Computed values

With r2SCAN+rVV10, we obtain for La2Ru2I in P-6m2, No. 187 (remark: the magnetic order is undecided) a maximum local moment m_max of 0.66 μB, a volume magnetization μ_0M of 0.11 T, an absolute value of the spin polarization at E_F of 14 % and a FM stabilisation energy against the most favourable competing order of 1 meV per magnetic atom.

With DFT-r2SCAN, we obtain for nickel(II) hydroxide in P-3m1, No. 164 a theoretical density of 4.01 g cm⁻³, an energy relative to competing phases of -3 meV atom⁻¹ and a cohesion energy of 4.10 eV/atom. Experimentally, it has a density of 3.94 g/cm³ (X-ray).

With DFT-r2SCAN, we obtain for TiVAlN in P-3m1, No. 164 a bulk modulus B of 179 GPa.

With DFT-PBE, we obtain for wurtzite magnesium telluride in P6_3mc, No. 186 an atomic volume of 34 Å³ per atom. In the lab, MgTe (P63mc) shows a volume of 33.00 Å³/atom (diffraction).

Calculations on Co3Sc2F15 in C2/m, No. 12 with DFT-PBEsol yield a theoretical density of 3.05 g cm⁻³ and a D(E_F) of 0.75 per eV per atom.

Calculations on magnesium metasilicate in Cmme, No. 67 with DFT-r2SCAN yield a theoretical density of 2.39 g cm⁻³, an energy relative to competing phases of 67 meV atom⁻¹ and a cohesion energy of 5.98 eV/atom. In experiments on MgSiO3 (phase not stated), the density is 3.19 g/cm³ (monoclinic).

With r2SCAN+rVV10, we obtain for TiMn5Cu3Sn in Cm a ΔE_f of -0.1 eV/atom.

With r2SCAN+U, we obtain for Sm4Ni4O11 in P-1 a ΔE_f of -2.5 eV/atom.

With DFT-PBE, we obtain for SrCrAs2 in P2_1/m, No. 11 a maximum local moment m_max of 2.47 μB, a volume magnetization μ_0M of 0.00 T, an absolute value of the spin polarization at E_F of 0.0 % and a FM stabilisation energy against the most favourable competing order of -144 meV per magnetic atom.

Calculations on Na5Cu2Ni3O10 in C2/m, No. 12 with r2SCAN+U (remark: the magnetic order is undecided) yield a maximum local moment m_max of 0.98 μB, a volume magnetization μ_0M of 0.06 T and a FM stabilisation energy against the most favourable competing order of -3.7 meV per magnetic atom.

With DFT-r2SCAN, we obtain for CdFe3S4 in P-43m, No. 215 a stabilisation energy of the lowest-energy order found (collinear or non-collinear) with respect to the candidate's own magnetic order of 25.8 meV per magnetic atom, a frozen-geometry noncollinear (NCL) energy gain of 0.0 meV per magnetic atom, an energy gain of noncollinear order over the lowest collinear state of 0.0 meV per magnetic atom, an energy lowering from the most stable planar or collinear to a non-coplanar spin structure of 0.0 meV per magnetic atom, a net magnetization μ₀M with unconstrained spin directions of 0.00 T and a net magnetization per magnetic atom after relaxation of the spin directions of 0.00 μB.

With DFT-r2SCAN, we obtain for CuMnO3 in Cmc2_1, No. 36 a theoretical density of 5.86 g cm⁻³, an energy relative to competing phases of 140 meV atom⁻¹ and a cohesion energy of 4.50 eV/atom.